DFT results

delta-AuSn (P63/mmc) / PBEsol / lattice parameter a 4.333 Å / cell length c 5.552 Å [expt.: a = 4.322, c = 5.523 Å (NiAs-type hexagonal, literature experimental structure)]
Be and Ti co-doped wurtzite GaN (8.33% and 8.33% of cation sites, respectively), zero stress, one Ga<sub>40</sub>Be<sub>4</sub>Ti<sub>4</sub>N<sub>48</sub> special quasirandom structure (SQS) / LDA (remark: not checked against measurements) / lattice parameter a 3.136 Å / cell length c 5.086 Å
vacancy-compensated Al-doped Pca2₁ HfO<sub>2</sub>, Al on 6.25% of cation sites and vacancies on 1.56% of O sites, (111) growth plane, +1% biaxial strain, disorder represented by a single quasi-random Hf<sub>30</sub>Al<sub>2</sub>O<sub>63</sub> supercell / r²SCAN+rVV10 (remark: not checked against measurements) / lattice parameter a 5.252 Å / cell length b 5.010 Å / cell length c 5.040 Å
Al<sub>0.67</sub>Sc<sub>0.33</sub>N:As (wurtzite, 2.08% of anion sites substituted), zero stress, one Al<sub>32</sub>Sc<sub>16</sub>N<sub>47</sub>As special quasirandom structure (SQS) / r²SCAN+rVV10 (remark: not checked against measurements) / lattice parameter a 3.282 Å / cell length c 5.009 Å
vacancy-compensated Ba-doped Pca2₁ ZrO<sub>2</sub>, Ba on 6.25% of cation sites and vacancies on 3.12% of O sites, (111) growth plane, -2% biaxial strain, disorder represented by a single quasi-random Zr<sub>30</sub>Ba<sub>2</sub>O<sub>62</sub> supercell / PBEsol (remark: not checked against measurements) / lattice parameter a 5.263 Å / cell length b 5.017 Å / cell length c 5.103 Å
Ir<sub>3</sub>ScB<sub>4</sub> (P6<sub>3</sub>/m) / r²SCAN / lattice parameter a 7.581 Å / cell length c 3.457 Å [expt.: a = 7.576, c = 3.442 Å (diffraction)]
vacancy-compensated Er-doped Pca2₁ HfO<sub>2</sub>, Er on 6.25% of cation sites and vacancies on 1.56% of O sites, (001) growth plane, -2% biaxial strain, disorder represented by a single quasi-random Hf<sub>30</sub>Er<sub>2</sub>O<sub>63</sub> supercell / r²SCAN (remark: not checked against measurements) / lattice parameter a 5.155 Å / cell length b 4.943 Å / cell length c 5.154 Å
In-substituted anatase TiO<sub>2</sub> with 4 In on the Ti sublattice and 2 vacancies on the O sublattice per 8 f.u., lowest in energy of the arrangements tried, relaxed to σ<sub>ij</sub> = 0, C2/m space group, indexed on the ideal anatase cell with a ≤ b / PBEsol (remark: not checked against measurements; the anatase cell is partly reconstructed) / lattice parameter a 3.603 Å / unit-cell dimension b 4.011 Å / unit-cell dimension c 10.715 Å / volume per formula unit 37.54 Å3 / largest cell-angle deviation Δθ<sub>max</sub> from 90° 13.6 deg
vacancy-compensated Pb-doped Pca2₁ ZrO<sub>2</sub>, Pb on 9.38% of cation sites and vacancies on 4.69% of O sites, zero stress, one Zr<sub>29</sub>Pb<sub>3</sub>O<sub>61</sub> special quasirandom structure (SQS) / PBEsol (remark: not checked against measurements) / lattice parameter a 5.304 Å / cell length b 5.047 Å / cell length c 5.138 Å
zinc-blende-type AlN alloyed with La at a cation fraction of 8.33%, zero stress, one Al<sub>44</sub>La<sub>4</sub>N<sub>48</sub> special quasirandom structure (SQS) / LDA (remark: not checked against measurements) / lattice parameter a 4.434 Å
vacancy-compensated Al-doped Pca2₁ ZrO<sub>2</sub>, Al on 18.8% of cation sites and vacancies on 4.69% of O sites, zero stress, one Zr<sub>26</sub>Al<sub>6</sub>O<sub>61</sub> special quasirandom structure (SQS) / r²SCAN (remark: not checked against measurements; the polar phase is strongly distorted) / lattice parameter a 5.231 Å / cell length b 5.018 Å / cell length c 5.064 Å
Ge-alloyed polar Pca2₁ Hf<sub>0.5</sub>Zr<sub>0.5</sub>O<sub>2</sub> with Ge on 6.25% of cation sites, (111) growth plane, +2% biaxial strain, disorder represented by a single quasi-random Hf<sub>15</sub>Zr<sub>15</sub>Ge<sub>2</sub>O<sub>64</sub> supercell / PBEsol (remark: not checked against measurements) / lattice parameter a 5.319 Å / cell length b 5.048 Å / cell length c 5.066 Å
CuLi<sub>2</sub>As (P6<sub>3</sub>/mmc) / r²SCAN / lattice parameter a 4.154 Å / cell length c 7.924 Å
polar orthorhombic (Pca21) ZrO2 with La on 6.25% of the cation sites and F on 3.12% of the anion sites, stress-free, one quasi-random Zr30La2O62F2 cell / HSE06 (remark: not checked against measurements) / lattice parameter a 5.311 Å / cell length b 5.100 Å / cell length c 5.130 Å
wurtzite-structure GaN alloyed with Sc at 25% cation-site occupancy, Sc atoms filling entire columns along c, relaxed lattice, Ga<sub>36</sub>Sc<sub>12</sub>N<sub>48</sub> simulation cell / LDA / lattice parameter a 3.239 Å / cell length c 5.148 Å
vacancy-compensated In-doped Pca2₁ ZrO<sub>2</sub>, In on 12.5% of cation sites and vacancies on 3.12% of O sites, zero stress, one Zr<sub>28</sub>In<sub>4</sub>O<sub>62</sub> special quasirandom structure (SQS) / r²SCAN+rVV10 (remark: not checked against measurements) / lattice parameter a 5.265 Å / cell length b 5.081 Å / cell length c 5.107 Å